Simulation summary

1. BaAu$_{2}$As$_{2}$ [C2/m]: HSE06 calculated band gap 0.00 eV
2. Ba$_{2}$BiTaO$_{6}$ [R$\bar{3}$]: GW (G0W0 from r²SCAN) calculated band gap 3.98 eV [measured: Ba2BiTaO6 (R-3): band gap = 3.2 eV (film, 40 nm, optical absorption)]
3. CuCoMn4S8 [F-43m]: r2SCAN calculated band gap 0.00 eV
4. Cs2NaErBr6 [Fm-3m]: HSE06 (remark: 4f levels left out) calculated band gap 5.63 eV
5. LiBaVCl$_{6}$ [P312]: HSE06 calculated band gap 2.88 eV
6. Eu5SiO4Cl6 [C2/c]: HSE06 calculated band gap 3.12 eV
7. CoVO$_{3}$ [P$\bar{1}$]: HSE06 calculated band gap 2.74 eV
8. CsLiPbS$_{2}$ [C2/m]: r²SCAN+rVV10 calculated band gap 2.21 eV
9. Na$_{4}$Sn$_{4}$(C$_{2}$O$_{4}$)$_{3}$F$_{6}$ [P$\bar{1}$]: HSE06 calculated band gap 3.35 eV
10. HgIn$_{4}$I$_{2}$Cl$_{2}$ [C2/m]: HSE06 calculated band gap 0.25 eV
11. Sr$_{4}$Hf$_{3}$IrO$_{12}$ [P$\bar{1}$]: HSE06 calculated band gap 1.10 eV
12. SmAu2Si2 [I4/mmm]: r2SCAN (remark: 4f levels left out) calculated band gap 0.00 eV
13. BiSc$_{6}$Se$_{4}$ [Cmcm]: HSE06 calculated band gap 0.00 eV
14. CaLaRhGe$_{2}$ [C2/m]: r2SCAN calculated band gap 0.00 eV
15. SrLaTiO4 [Aem2]: HSE06 calculated band gap 1.45 eV
16. NaTlCuBr3 [P21/m]: HSE06 calculated band gap 3.46 eV
17. K$_{2}$CaH$_{4}$ [I4/mmm]: HSE06 calculated band gap 4.56 eV
18. CsFeVSe$_{3}$ [P2$_{1}$/m]: HSE06 calculated band gap 0.76 eV
19. zinc selenide (ZnSe) [P6$_{3}$mc]: r2SCAN calculated band gap 1.88 eV [measured: ZnSe (phase not stated): band gap = 2.82 eV (direct, low temperature)]
20. CsBaMoF$_{6}$ [Imma]: HSE06 calculated band gap 3.66 eV
21. SrLaCrSnO$_{6}$ [Pc]: HSE06 calculated band gap 3.78 eV
22. Ba$_{7}$PS$_{5}$ [Cmcm]: HSE06 calculated band gap 0.00 eV
23. C$_{18}$H$_{19}$NO$_{2}$ [P$\bar{1}$]: HSE06 calculated band gap 4.17 eV
24. CaRuSi$_{2}$ [P2$_{1}$/m]: r2SCAN calculated band gap 0.00 eV